C2 Ca1 N1 Na1 (space group Cm, No. 8)
functional: r²SCAN
calculated electronic band gap: 3.2 eV

calcium iridium germanide (CaIr3Ge2) (space group P6/mmm, No. 191)
functional: r²SCAN
calculated electronic band gap: 0.0 eV

Lu3H2O3F (space group Imm2)
functional: HSE06
calculated electronic band gap: 5.3 eV

ordered Mg2.5Cd0.5As2 (space group P3m1, No. 156)
functional: HSE06
calculated electronic band gap: 1.2 eV

N2 O2 Sr1 Th2 (space group R-3m, No. 166)
functional: HSE06
calculated electronic band gap: 2.8 eV

B3 Na2 O1 (space group I4/mmm, No. 139)
functional: HSE06
calculated electronic band gap: 2.3 eV

F1 Mo1 Ni1 O3 (space group Cc, No. 9)
functional: r2SCAN+U
calculated electronic band gap: 1.6 eV

alpha-Cd3TeO6
functional: r²SCAN
calculated electronic band gap: 1.4 eV

chalcopyrite AgAlTe2
functional: HSE06
calculated electronic band gap: 2.1 eV
lab value: band gap = 2.2 eV (chalcopyrite)

NbMo2Te5I (space group R3m)
functional: HSE06 with spin-orbit coupling
calculated electronic band gap: 0.4 eV

lithium silver bismuth oxide (LiAg3Bi2O6) (space group C2, No. 5)
functional: DD-r2SCANH with spin-orbit coupling
calculated electronic band gap: 2.2 eV

Ca1 O4 S1 (space group R3m, No. 160)
functional: HSE06
calculated electronic band gap: 7.4 eV

rhodium platinum boride (Rh3Pt6B) (space group P31m, No. 157)
functional: r²SCAN
calculated electronic band gap: 0.0 eV

Y2Rh3Sn5 intermetallic (space group Cmc21, No. 36)
functional: PBE
calculated electronic band gap: 0.0 eV
lab value: band gap = 0 eV (metallic, no gap)

B1 Ca1 H5 (space group R3, No. 146)
functional: HSE06
calculated electronic band gap: 4.4 eV

potassium iron fluoride (KFe2F6) (space group C2/m, No. 12)
functional: r2SCAN+rVV10
calculated electronic band gap: 0.6 eV

Li2 O6 Si1 Te1 (space group R3, No. 146)
functional: DD-r2SCANH with spin-orbit coupling
calculated electronic band gap: 7.4 eV

YZnAl intermetallic (space group P63/mmc, No. 194)
functional: r²SCAN
calculated electronic band gap: 0.0 eV

B1 Ga1 Li2 O4 (space group I-4, No. 82)
functional: HSE06
calculated electronic band gap: 6.6 eV

cesium copper oxide (Cs2CuO3) (space group C2/m, No. 12)
functional: r²SCAN
calculated electronic band gap: 0.6 eV

C2 Li2 Mg1 O6 (space group R-3, No. 148)
functional: HSE06
calculated electronic band gap: 6.6 eV

Bi1 F1 O1 (space group Ccc2, No. 37)
functional: HSE06
calculated electronic band gap: 5.0 eV
lab value: Bi1 F1 O1 (P4/nmm): optical gap = 3.67 eV (from a Tauc plot for an indirect gap, at an unstated temperature, by diffuse reflectance, on a powder)

As1 Ba1 Cs2 I1 (space group P4/nmm, No. 129)
functional: PBE
calculated electronic band gap: 0.8 eV

Al1 As1 O4 (space group Cmmm, No. 65)
functional: r²SCAN
calculated electronic band gap: 2.3 eV

Cd1 Mg1 S4 Si1 (space group I-4, No. 82)
functional: HSEsol
calculated electronic band gap: 3.6 eV

magnesium zirconium bromide (Mg2ZrBr6) (space group P3m1, No. 156), start: r²SCAN
functional: GW (G0W0@r2SCAN)
calculated electronic band gap: 1.8 eV

potassium gold chloride (KAuCl2) (space group I4/mcm, No. 140)
functional: DD-r2SCANH with spin-orbit coupling
calculated electronic band gap: 5.0 eV

Ba2Zn3Sn intermetallic (space group P6/mmm, No. 191)
functional: r²SCAN
calculated electronic band gap: 0.0 eV

seifertite (SiO2) (space group Pbcn, No. 60)
functional: r2SCAN0
calculated electronic band gap: 9.7 eV
lab value: SiO2 (phase not stated): band gap = 9.0 eV (indirect)

Zr2Ir2Sn (space group P4/mbm)
functional: PBE
calculated electronic band gap: 0.0 eV

silver bismuth selenide (AgBiSe2) (space group Fd-3m, No. 227)
functional: HSE06
calculated electronic band gap: 1.1 eV
lab value: AgBiSe2 (P-3m1): band gap = 0.6 eV (at an unstated temperature)

potassium palladium oxide (K2PdO2) (space group Immm, No. 71)
functional: r²SCAN
calculated electronic band gap: 1.8 eV